Calculated properties

With r²SCAN, we obtain for BaZnGe (P-6m2) a calculated band gap of 0.00 eV.

With HSE06, we obtain for tetragonal STO a calculated band gap of 3.39 eV. In the lab, it shows a band gap of 3.22 eV (perovskite, single crystal, 8 K, photoluminescence).

Calculations on La2 Na2 S1 Se3 (Cm, #8) with HSE06 yield a calculated band gap of 2.99 eV.

With HISS+SOC, we obtain for NaBiHf₂O₆ (sodium bismuth hafnium oxide) (Imm2, #44) a calculated band gap of 4.51 eV.

Calculations on Al1 S2 Sb3 Se4 (Cm, #8) with DD-r²SCANH+SOC yield a calculated band gap of 2.18 eV.

Calculations on MgLaNi2Ga2 (P-3m1) with HSE06 yield a calculated band gap of 0.00 eV.

With optB86b-vdW, we obtain for Co3RuGeSi3 (R3) a calculated band gap of 0.00 eV.

Calculations on CaO (F-43m) with PBEsol+D3 yield a calculated band gap of 3.40 eV. In experiments on CaO (rocksalt, Fm-3m), the band gap is 6.9 eV.

Calculations on InAl3N3As (Pm) with PBEsol yield a calculated band gap of 0.00 eV.

Calculations on K2CdZrO4 (I-4) (on the lattice of K2CdTiO4) with PBEsol yield a calculated band gap of 2.81 eV.

Calculations on Ge2Zn3O5 (Cm) with r²SCAN yield a calculated band gap of 2.50 eV.

Calculations on Pd5PtGe3 (Amm2) with AM05 yield a calculated band gap of 0.00 eV.

With HSE06, we obtain for FeGa₂ intermetallic (Pmmm, #47) a calculated band gap of 0.00 eV.

Calculations on Re₂NiSn₃ intermetallic (Cmmm, #65) with LDA yield a calculated band gap of 0.00 eV.

With SCAN+rVV10, we obtain for Sr₂PdCu intermetallic (R3m, #160) a calculated band gap of 0.00 eV.

Calculations on At3 Ba4 H4 I1 (I4mm, #107) with HSE06 yield a calculated band gap of 3.59 eV.

Calculations on O8 P2 Sr1 Ti1 (C2/m, #12) with HSE06 yield a calculated band gap of 4.39 eV. When O8 P2 Sr1 Ti1 (phase not stated) is measured, the optical gap is 3.6 eV (UV absorption edge, UV-Vis absorption).

With PBEsol+DMFT, we obtain for Zr₃PtNi₂Zn₃ intermetallic (P6̄2m, #189) a calculated band gap of 0.00 eV.

Calculations on vanadium carbide (VC) (Cmcm, #63) (lattice parameters set to VB values) with HSEsol yield a calculated band gap of 0.00 eV. Experimentally, unstrained VC (NaCl type, Fm-3m) has a band gap of 0 eV (a metal, no gap).

Calculations on Lu₂ZrN₂ (lutetium zirconium nitride) (R3̄m, #166) with HSE06+D3(BJ) yield a calculated band gap of 0.00 eV.

Calculations on alarsite (aluminum arsenate) with r²SCAN+D4 yield a calculated band gap of 5.07 eV.

Calculations on Sc4InYN6 (C2/m) with HSE06 yield a calculated band gap of 1.84 eV.

Calculations on Ti₃Ag intermetallic (P6₃/mmc, #194) with HSE06 yield a calculated band gap of 0.00 eV.

With revTPSS, we obtain for Pt₃Te₂ (platinum telluride) (R32, #155) a calculated band gap of 0.00 eV.